Computed values

compound & space group & case & measured & method & remark & result \\
\hline
Ca$_{3}$CdCrO$_{6}$ & R$\bar{3}$c & - & - & PBE+U & - & largest spin moment on one atom 2.000 μB \\
H$_{4}$FeMnO$_{4}$ & P2/m & - & - & HSE06 & not the ground state & largest spin moment on one atom 4.316 μB \\
orthorhombic LaCrO3 & - & on the lattice of YCrO3 & unstrained LaCrO3 (Pnma): ordered moment = 2.8 μB (powder, for Cr, neutron diffraction) & AM05 & - & largest spin moment on one atom 2.555 μB \\
Eu$_{3}$Pd$_{5}$Si & Imma & - & - & PBE+U & - & largest spin moment on one atom 6.740 μB \\
CaCo$_{3}$Sn$_{4}$O$_{12}$ & Im$\bar{3}$ & - & - & r²SCAN & - & largest spin moment on one atom 2.650 μB \\
MnNiTi2O6 & R3 & +2.25% shear strain between [11-20] and [0001] & - & PBE & - & largest spin moment on one atom 4.224 μB; energy relative to the unstrained cell 1.011 meV/atom; shear stress 1.354 GPa \\
La$_{2}$FeAlO$_{6}$ & R$\bar{3}$ & - & - & r²SCAN+rVV10 & not the ground state & largest spin moment on one atom 3.934 μB \\
K$_{2}$FeNb$_{5}$O$_{15}$ & Cmmm & - & - & PBE+U & - & largest spin moment on one atom 4.270 μB \\
NiIn2O4 & I4/mmm & - & - & HSE06 & - & largest spin moment on one atom 1.586 μB \\
CdNiO2 & R-3m & -1.2% biaxial strain in the (0001) plane & - & PBE & - & largest spin moment on one atom 1.501 μB; energy relative to the unstrained cell 2.243 meV/atom; mean in-plane stress, positive in tension -2.515 GPa \\
SbFeO$_{3}$ & R3m & - & - & PBE+U & - & largest spin moment on one atom 4.244 μB \\
VMn3P4O16 & Pm & - & - & r²SCAN & - & largest spin moment on one atom 4.380 μB \\
Co$_{2}$Mn$_{2}$O$_{7}$ & Fdd2 & - & - & PBE+U & - & largest spin moment on one atom 2.690 μB \\
NiAs2O4 & P42/mbc & - & - & LDA & - & largest spin moment on one atom 1.529 μB \\
Co$_{4}$Al$_{3}$Fe & P4/mmm & +3% biaxial strain parallel to (100) & - & r²SCAN & - & largest spin moment on one atom 3.018 μB \\
InNiF$_{4}$ & Pbcn & - & - & PBE+U & - & largest spin moment on one atom 1.820 μB \\
Ti$_{3}$Cr$_{7}$Si$_{6}$ & P$\bar{6}$2m & - & - & PBE & - & largest spin moment on one atom 1.750 μB \\
PbMnI4 & R-3m & +0.5% biaxial strain in the (0001) plane & - & PBE+D3(BJ) & - & largest spin moment on one atom 4.477 μB; energy relative to the unstrained cell 0.234 meV/atom; mean in-plane stress, positive in tension 0.203 GPa \\
CrVO$_{3}$ & R32 & (0001) in-plane biaxial strain of +2%, no out-of-plane cell relaxation & - & PBE & - & largest spin moment on one atom 2.685 μB; energy relative to the unstrained cell 8.717 meV/atom; mean in-plane stress, positive in tension 7.402 GPa \\
CuP$_{2}$VSe$_{6}$ & C2 & - & - & HSEsol & - & largest spin moment on one atom 1.915 μB \\
NiO & R$\bar{3}$m & - & ordered moment = 2 μB (rhombohedral, for Ni, neutron diffraction) & mBJ & - & largest spin moment on one atom 1.717 μB \\
CsCoMnF$_{6}$ & Imma & - & - & r²SCAN & - & largest spin moment on one atom 3.830 μB \\
Cs3CoBr5 & I4/mcm & +2% biaxial strain in the (001) plane & - & HSE06 & - & largest spin moment on one atom 2.621 μB \\
hollandite-type MnO$_{2}$ & - & (001)-layered antiferromagnetic order & MnO2 (rutile, P42/mnm): ordered moment = 2.34 μB (for Mn, neutron scattering) & PBE & - & largest spin moment on one atom 2.610 μB; energy relative to the ferromagnetic start -72.60 meV per Mn atom \\
Ge2VBiS5 & P3m1 & - & - & rVV10 & - & largest spin moment on one atom 1.822 μB \\
MgGeFe$_{4}$O$_{8}$ & F$\bar{4}$3m & ferromagnetic configuration & - & HSE06 & - & largest spin moment on one atom 3.980 μB \\
La$_{2}$NiAlO$_{6}$ & C2/m & - & - & optB88-vdW & - & largest spin moment on one atom 0.751 μB \\
Bi$_{2}$FeAlO$_{6}$ & Pmm2 & +1% biaxial strain parallel to (001) & - & rev-vdW-DF2 & not the ground state & largest spin moment on one atom 3.903 μB; energy relative to the unstrained cell 1.823 meV/atom; mean in-plane stress, positive in tension 2.416 GPa \\
MgY$_{2}$CrO$_{6}$ & P2$_{1}$/c & - & - & r²SCAN & - & largest spin moment on one atom 2.020 μB \\
Y$_{4}$CrGa$_{12}$ & Im$\bar{3}$m & - & - & PBE & - & largest spin moment on one atom 1.960 μB \\
Ni$_{3}$AsO$_{4}$F$_{3}$ & R3 & - & - & PBE+U & - & largest spin moment on one atom 1.820 μB \\
CsCaMnF6 & Imma & - & - & PBE+U & - & largest spin moment on one atom 3.810 μB \\